Within r²SCAN0, manganese bismuth telluride (R-3m) is found to have a bulk modulus B_0 of 24 GPa.
Ba2TbNbO6 (I4/m) was studied in revPBE+D3, where its volume equals 15.2 Å3/atom. As measured, Ba2TbNbO6 (I4/m) has a volume of 15.19 Å³/atom (diffraction).
Within SCAN, cotunnite-type tin dichloride is found to have a ΔE_f of -1.13 eV/atom. Measurements on it find a formation enthalpy of -325.1 kJ/mol (298 K).
Within optB86b-vdW, HfB2O5 (P21/c) is found to have a bulk modulus B_0 of 231 GPa. As measured, HfB2O5 (P21/c) has a bulk modulus of 223 GPa (single crystal, synchrotron single-crystal X-ray diffraction in a diamond anvil cell).
Within r²SCAN+U, monoclinic bismuth iron molybdate is found to have a site-resolved spin magnetic moment of Fe of 3.85 μ_B.
InCl3 (C2/m) was studied in r²SCAN+D3, where its cell parameter a equals 6.431 Å, its b equals 11.122 Å, its unit cell dimension c equals 6.316 Å and its lattice angle β equals 109.43 deg. Experiment gives it a = 6.415, b = 11.09, c = 6.292 Å (229.99 K, X-ray diffraction, on the paper's own axes).
Ba6SbB3S12 (P21/c) was studied in RPBE (remark: it relaxed far from the starting structure), where its volume equals 28.2 Å3/atom. Experimentally, it has a volume of 25.59 Å³/atom (293 K, diffraction).
Within revPBE+D3, ThSi2-type barium digermanide (I41/amd) is found to have a ΔE_f of -0.55 eV/atom.
Within an optimally tuned hybrid, protonated trititanate (C2/m) (structure relaxed with r2SCAN+rVV10) is found to have a theoretical E_g of 5.68 eV. In experiments on Ti3O5(OH)2 (layered trititanate, C2/m), the band gap is 3.65 eV (nanostructure, UV-vis diffuse reflectance).
Within r²SCANh, Hg3Se2Br2 (C2/m) is found to have a theoretical E_g of 2.43 eV. In experiments on it, the band gap is 2.22 eV (direct).
B2 RuAl (Pm-3m) was studied in revPBE, where its magnetic moment per atom equals 0.00 μB/atom.
Within r²SCAN+rVV10, triclinic CuWO4 (P-1) is found to have a bulk modulus B_0 of 133 GPa. Experimentally, CuWO4 (P-1) has a bulk modulus of 139 GPa (triclinic cuproscheelite, high-pressure powder x-ray diffraction).